First-principles data

compound & space group & case & theory & remark & result & observed \\
\hline
demicheleite-(I) (bismuth sulfoiodide) & #62 & - & r²SCAN+rVV10 & without LO-TO splitting & maximum zone-center phonon frequency (no LO-TO splitting) 315 cm⁻¹ & BiSI (orthorhombic paraelectric, Pnma): highest zone-centre phonon = 285 cm⁻¹ (film, Raman) \\
SnPb$_{4}$In$_{2}$ & #139 & - & r²SCAN+rVV10 & - & calculated E$_{gap}$ 0.00 eV & - \\
In$_{2}$Ge$_{3}$Se$_{2}$Cl$_{2}$ & #164 & element: Ge & r²SCAN, with a core hole & - & average Ge 3d5/2 binding energy (core-hole method) 29.72 eV; range of Ge 3d5/2 core-level binding energies across sites 2.72 eV & - \\
SnBrCl & #62 & - & r²SCAN+rVV10 & - & ρ$_{calc}$ 4.56 g/cc; decomposition energy (negative if stable) -13 meV/atom; cohesive energy 3.12 eV atom⁻¹ & - \\
Sb(SeO3)F & P21/m & - & HSE06 & - & calculated direct band gap 4.97 eV & - \\
HgSO$_{3}$F & #2 & - & r²SCAN+D4 & - & formation energy from the elements -1.34 eV atom⁻¹ & - \\
wurtzite ZnTe & P63mc & - & r2SCAN & - & formation energy from the elements -0.56 eV atom⁻¹ & ZnTe (zincblende (B3), F-43m): formation enthalpy = -120 kJ/mol (298 K) \\
cesium magnesium chloride & #194 & - & r²SCAN+rVV10 & - & volume 27.4 Å³/atom & - \\
NiHf$_{2}$P & #38 & - & PBEsol & - & formation energy from the elements -1.03 eV atom⁻¹ & - \\
aluminum fluoride & #227 & - & HISS & - & calculated electronic band gap at the HISS level 11.68 eV; calculated HISS minimum direct gap minus fundamental gap 0.42 eV & AlF3 (R-3c): band gap = 11.0 eV (approximate value) \\
U$_{3}$Hg$_{2}$Sr$_{2}$O$_{12}$ & #12 & - & HSE06 & - & calculated direct band gap 2.62 eV & - \\
LiAlTe$_{2}$O$_{6}$ & #14 & - & r2SCAN & - & magnetic moment per atom 0.00 μB/atom & - \\
RhScP & #189 & - & r2SCAN & - & formation energy from the elements -1.39 eV atom⁻¹ & - \\
BiRh$_{3}$H & #221 & - & r2SCAN & - & volume 13.2 Å³/atom & - \\
corundum-type titanium(III) oxide & - & - & r2SCAN & - & calculated E$_{gap}$ 0.00 eV & band gap = 0.1 eV \\
Ca2N & P-3m1 & - & PBEsol & - & electrical resistivity at 300 K 9.8 uOhm cm & - \\